First-principles data

According to LDA, MoPb₂O₅ [C2/m, no. 12] has a harmonic mean of the directional hole effective masses of 1.949 m_e.
At the WC level, a 2D sheet of CuO shows a work function of 4.94 eV.
According to PBEsol, ordered Cd₀.₅Zn₀.₅S₀.₇₅Se₀.₂₅ [P3m1, no. 156] (+1.5% biaxial strain in the (0001) plane) has an out-of-plane strain ε_⊥ for the (0001) orientation of -1.108 %.
At the PBEsol level, NiIrRu₂ [P2/m, no. 10] (at 10 GPa) shows a D(E) averaged from about 0.2 eV below to about 0.2 eV above E_F of 1.160 states/eV per atom and a mean magnitude of the group velocity on the Fermi surface of 4.032 10⁵ m/s.
According to GFN1-xTB (tight binding), TiSi₄C₅ [I-4m2, no. 119] has a harmonic mean of the directional hole effective masses of 1.096 m_e.
According to r²SCAN, Hf2ZrTiO8 [R3m] (at 6 GPa) has a change in cell volume of -2.136 %.
According to vdW-DF-C09, rhombohedral CrBr₃ has a harmonic mean of the directional hole effective masses of 2.648 m_e and a highest spin moment of any atom of 3.066 Bohr magnetons. In experiments on CrBr3 (R-3), the ordered moment is 2.83 μB (rhombohedral BiI3 type, for Cr, polarized neutron diffraction).
According to PBE, TiTa₅N₃ [Cm, no. 8] has a calculated bandgap of 0.00 eV.
At the PBEsol level, CuAu-ordered AlGaAs2 [P-4m2] (+3% biaxial strain in the (110) plane, other dimensions held) shows an elastic strain energy of 18.17 meV per atom and an average in-plane stress (tensile positive) of 4.108 GPa.
According to PBEsol, SrCa2F6 [P-3m1] has a unit-cell parameter a of 3.921 Å, a lattice parameter c of 9.566 Å, a mass per unit volume of 3.674 g/cm³ and an average distance from each atom to its closest neighbor of 2.349 Å.
At the PBE level, Ruddlesden–Popper FeSr₂O₃F shows a volume of 14.3 Å³ per atom. As measured, it has a volume of 13.95 Å³/atom (diffraction).
At the GFN1-xTB (tight binding) level, ordered InAs₀.₅P₀.₅ [P-4m2, no. 115] (+2% uniaxial strain along [001]) shows a volume of 27.4 Å³ per atom.